First-principles data

At the DFT-PBEsol level, Ir6SiGe (I-42m, No. 121) (uniaxially strained by +2.25% along [001]) shows a density of states within about 0.2 eV of the Fermi energy of 0.550 states/eV per atom, a strain energy per atom of 7.983 meV per atom and a stress along the uniaxial loading direction (positive for tension) of 8.119 GPa.
At the SevenNet-l3i5 (machine-learned potential) level, MnNaCl3 (R-3, No. 148) (under biaxial strain of +3% in the (11-20) plane, other dimensions fixed) (remark: without LO-TO splitting) shows a top zone-centre optical mode of 224 1/cm.
According to optPBE-vdW, ceria (CeO2) (under biaxial strain of +1% in the (111) plane) (remark: without LO-TO splitting) has a top zone-centre optical mode of 414 1/cm. In the lab, unstrained CeO2 (fluorite, Fm-3m) shows a highest zone-centre phonon of 465 cm⁻¹.
At the DFT-PBEsol level, GaLa2Ge3 (C2, No. 5) shows a cell volume per atom of 22.9 Å³/atom.
At the DFT (r2SCAN) level, AlAgRb2Br6 (Fm-3m, No. 225) shows a lowest optical-branch frequency at the BZ center (negative for an imaginary mode) of -25.06 1/cm, an average electronic part of the relative permittivity of 3.549, a directionally averaged long-wavelength refractive index of 1.884 and an extraordinary minus ordinary refractive index of 0.000.
At the DFT (r2SCAN) level, Y2Ba2AsP (Imma, No. 74) (lattice fixed to that of Ba2Sc2AsP) shows a density of states within about 0.4 eV of the Fermi energy of 0.805 states/eV per atom.
According to PBEsol+SOC, VCdI4 (C2/m) has a maximum local spin moment of 2.590 Bohr magnetons and a max. abs. orbital moment on a single atom of 0.017 Bohr magnetons.
According to HSEsol, Ag4Au3 (Immm, No. 71) (+3.6% strain along the [010] axis, no transverse cell relaxation) has a density of states within about 0.2 eV of the Fermi energy of 0.208 states/eV per atom, a strain energy per atom of 9.970 meV per atom and a stress along the uniaxial loading direction (positive for tension) of 5.031 GPa.
At the LAK level, Al3GaN3As (P3m1, No. 156) (under biaxial strain of -2.4% in the (0001) plane, other dimensions fixed) shows a density of states within about 0.2 eV of the Fermi energy of 0.136 states/eV per atom.
According to PET-MAD-S 1.6 (machine-learned potential), Ga3In3As4P2 (P3m1, No. 156) has a G_VRH of 33.41 GPa, a modulus of elasticity (Hill average) of 84.92 GPa, an elastic constant C11 of 109.7 GPa, an elastic constant C12 of 39.09 GPa, an elastic constant C13 of 32.32 GPa and an elastic constant C33 of 129.7 GPa.
At the DFT-PBEsol level, Nb2TaZrN4 (P4mm, No. 99) shows an elastic constant C33 of 570.8 GPa, an elastic constant C44 of 97.12 GPa, a Poisson's ratio (Voigt–Reuss–Hill average) of 0.295, an isotropic aggregate VP of 7.262 km/s, a polycrystalline transverse sound velocity of 3.919 km/s and a ΘD (elastic) of 589.2 K.
At the MACE-MPA-0 (machine-learned potential) level, AgY2Cd (P4/mmm, No. 123) (under biaxial strain of -1.2% in the (001) plane) shows a cell volume per atom of 25.1 Å³/atom.
At the DFT (r2SCAN) level, Hg5SSeTe3 (R3m) (-1% uniaxial strain along [0001]) shows a cell volume per atom of 32.2 Å³/atom.
At the DFT (r2SCAN) level, HgZn3Se2Te2 (R3m) (-1% uniaxial strain along [1-100]) shows a lowest optical-branch frequency at the BZ center (negative for an imaginary mode) of 19.03 1/cm.
At the r2SCAN+D3(BJ) level, ReWS3Te (P3m1, No. 156) (+2.25% [0001]/[1-100] shear strain) shows a calculated Eg of 0.00 eV.
At the DFT-PBEsol level, Al2Ga2As3Sb (Amm2, No. 38) shows a bulk modulus of 64 GPa.
According to MS1, NiYO3 (R-3c, No. 167) (remark: doubtful: it includes the strain energy of another functional's geometry) has an E_f of -2.36 eV/atom.
According to SevenNet-l3i5 (machine-learned potential), Na5H4F (C2/m, No. 12) (remark: without LO-TO splitting) has a top zone-centre optical mode of 955 1/cm.
At the DFT (LDA) level, HgCd3S2Te2 (P3m1, No. 156) (uniaxially strained by +1% along [0001]) shows a cell volume per atom of 29.0 Å³/atom.
At the PET-OMat-S (machine-learned potential) level, CdInBiTe (R3m) shows a lowest optical-branch frequency at the BZ center (negative for an imaginary mode) of 25.36 1/cm.
At the DFT-PBEsol level, NbWCuAl3 (R3m) shows a cell volume per atom of 14.3 Å³/atom.
At the DFT-PBEsol level, SrAlGaPo4 (I222) shows a bulk modulus of 27 GPa.
At the DFT-PBEsol level, B1 ZrN (uniaxially strained by -1.5% along [111]) shows a phonon resistivity ρph perpendicular to c at T = 300 K of 11.11 μΩ cm, a phonon resistivity ρph parallel to c at T = 300 K of 10.97 μΩ cm, an electron-phonon interaction constant lambda of 0.677 and a mean free path le of conduction electrons at 300 K of 6.231 nm. As measured, unstrained ZrN (Fm-3m) has an electron–phonon coupling constant of 0.627 (by McMillan's formula from the critical temperature). As measured, unstrained ZrN (cubic, Fm-3m) has a resistivity of 21.1 μΩ cm. As measured, unstrained ZrN (rock-salt, Fm-3m) has a resistivity of 13.6 μΩ cm (bulk, approximate).
According to HSE06+D3(BJ), Zr3Te2 (I4/mmm) (remark: without LO-TO splitting) has a top zone-centre optical mode of 235 1/cm.
At the HISS level, Cd3Zn3S2Te4 (P3m1) shows a calculated Eg of 1.26 eV.
At the DFT-PBEsol level, Mg3ZrAu4 (Im-3m) (on the lattice of Mg3ZrIr4) shows a density of states within about 0.2 eV of the Fermi energy of 0.508 states/eV per atom.
According to EAM (force field), hcp Co (P63/mmc) (+3% shear strain between [1-100] and [0001]) has a strain energy per atom of 1.922 meV per atom and a shear component of the stress tensor of 1.926 GPa.
According to MS1, SnCd2GeAs4 (I-42m, No. 121) has a cell volume per atom of 26.9 Å³/atom.
At the r2SCAN+rVV10+SOC level, SrInSn (P63mc) shows a cell volume per atom of 29.7 Å³/atom.
According to DFT-PBEsol, LaK2RbCl6 (R3, No. 146) (uniaxially strained by +1.5% along [0001]) has a lowest optical-branch frequency at the BZ center (negative for an imaginary mode) of 51.07 1/cm, an average electronic part of the relative permittivity of 2.452, a directionally averaged long-wavelength refractive index of 1.566 and an extraordinary minus ordinary refractive index of -0.004.
According to hybrid DFT (HSE06), HfZr3C2N2 (Pmmm) has a density of states within about 0.2 eV of the Fermi energy of 0.186 states/eV per atom.
At the hybrid DFT (HSE06) level, InGaSSe2 (Cc) shows a calculated direct gap Eg,dir of 2.118 eV.